Computed values

Calculations on PtSeS [P3m1] with r2SCAN+rVV10 yield a calculated density of 8.55 g/cm³, a ΔE vs. competing phases of 11 meV/atom and a cohesive energy of the solid of 4.40 eV atom⁻¹.
With r2SCAN+rVV10, we obtain for Tl₃PbNbO₅ [Cm] a net magnetization of 0.00 μB/atom.
With DFT-PBE, we obtain for C15 ZrCo₂ [Fd3̄m] a maximum local magnetic moment of 0.18 Bohr magnetons, a spontaneous magnetization of 0.08 T, a magnitude of the spin polarisation of the Fermi-level density of states of 7 % and a min(E_non-FM) − EFM of 0.0 meV per magnetic atom.
With r2SCAN+rVV10, we obtain for zirconium nitride chloride (ZrNCl) [P2₁3] an E_f of -1.89 eV atom⁻¹.
Calculations on NaSrP [P6₃mc] with DFT-PBE yield a calculated density of 3.05 g/cm³, a ΔE vs. competing phases of 84 meV/atom and a cohesive energy of the solid of 2.80 eV atom⁻¹.
With r2SCAN+rVV10, we obtain for KBaP [F4̄3m] an E_f of -0.88 eV atom⁻¹.
With DFT-r2SCAN, we obtain for La₃InC [Pm3̄m] a net magnetization of 0.00 μB/atom.
With DFT-HSE06, we obtain for RbTlBr₃ [C2/m] a calculated energy band gap of 2.45 eV.
Calculations on InGeTe₃ [R3̄] with r2SCAN+rVV10 yield a calculated density of 5.95 g/cm³, a ΔE vs. competing phases of -39 meV/atom and a cohesive energy of the solid of 3.11 eV atom⁻¹.
Calculations on Ni2In-type MnCoSi [P63/mmc] with r2SCAN+rVV10 yield a mean atomic volume of 11.5 Å3/atom. Experiment gives MnCoSi (Pnma) a volume of 12.34 Å³/atom (diffraction).
With DFT-PBE, we obtain for BiCd₄O(BO₃)₃ [Cm] a net magnetization of 0.00 μB/atom.
Calculations on NbOsB [P6̄2m] with DFT-r2SCAN yield an E_f of -0.58 eV atom⁻¹.
Calculations on Ba3AlAs3 [Cmce] with r2SCAN+rVV10 yield a mean atomic volume of 32.4 Å3/atom. Experiment gives it a volume of 32.33 Å³/atom (200 K, diffraction).
Calculations on CdNi₂F₆ [P4₂/mnm] with r2SCAN+U yield a net magnetization of 0.00 μB/atom.
Calculations on Li₂MgFeH₆ [P3̄m1] with DFT-r2SCAN yield a mean atomic volume of 9.4 Å3/atom.
Calculations on NiCr₂GeO₆ [R3] with r2SCAN+U yield a net magnetization of 0.20 μB/atom.
With a learned potential, quasi-harmonic to first order, on a structure that the potential relaxed and DFT didn't, we obtain for Rb4I3Br [Pm-3m] an αL (directional avg., 300 K, ML potential) of 33.6 ppm/°C, a mean Grüneisen constant at 300 K using a machine-learned force field of 1.49, a thermal pressure coefficient αK_T at 300 K (MLIP) of 1.32 MPa/K, an αa(300 K) from a machine-learned interatomic potential of 33.6 ppm/°C, a linear thermal expansion coefficient along the b axis at 300 K from a machine-learned potential of 33.6 ppm/°C and a linear thermal expansion coefficient αc at 300 K calculated with a machine learning interatomic potential of 33.6 ppm/°C.
With r2SCAN+U, we obtain for PrMoO₃ [Pnma] an E_f of -2.88 eV atom⁻¹.
Calculations on LiBeP [P4/nmm] with r2SCAN+rVV10 yield a mean atomic volume of 12.9 Å3/atom. In experiments on it, the volume is 13.15 Å³/atom (diffraction).
Calculations on Rb₂NbVH₆ [P3̄m1] with DFT-HSE06 yield a calculated direct band gap of 2.58 eV.
With DFT-r2SCAN, we obtain for tetragonal bismuth cobaltite [P4mm] a mean atomic volume of 13.1 Å3/atom.
Calculations on ScCo₄As₂ [P4₂/mnm] with DFT-r2SCAN yield an E_f of -0.43 eV atom⁻¹.
With r2SCAN+U, we obtain for MnF3 [P6/mmm] a maximum local magnetic moment of 3.47 Bohr magnetons, a spontaneous magnetization of 0.76 T, a magnitude of the spin polarisation of the Fermi-level density of states of 100 % and a min(E_non-FM) − EFM of 18 meV per magnetic atom. As measured, MnF3 (monoclinic, C2/c) has an ordered moment of 4 μB (for Mn, neutron diffraction).
With an optimally tuned hybrid with spin-orbit coupling, we obtain for Tl2GeS3 [P-1] a calculated energy band gap of 2.37 eV. Measurements on it find a band gap of 2.3 eV.
Calculations on GdCu₃S₃ [R3̄] with DFT-PBE yield a net magnetization of 0.00 μB/atom.
Calculations on RaSrI4 [Pmn21] with HSEsol yield a mean atomic volume of 41.3 Å3/atom.
Calculations on potassium tetrafluoroborate (KBF₄) [P4̄3m] with DFT-HSE06 yield a net magnetization of 0.00 μB/atom.
Calculations on hexagonal lanthanum oxide with r2SCAN, Reuss's bound at 300 K yield a bulk modulus in the Reuss approximation at T = 300 K from the r2SCAN meta-GGA of 111 GPa. In experiments on it, the bulk modulus is 113 GPa (powder, high-pressure equation of state).
With DFT-r2SCAN, we obtain for Sc₇Pt₂Te₂ [Imm2] a mean atomic volume of 22.5 Å3/atom.
With DFT-HSE06, we obtain for TlGa2F9 [P321] a calculated direct band gap of 5.48 eV.
With DFT-r2SCAN, we obtain for TiMnSb [P4/nmm] an E_f of -0.40 eV atom⁻¹.
With DFT-r2SCAN, we obtain for RbNa2ScF6 [R3] a mean atomic volume of 14.8 Å3/atom.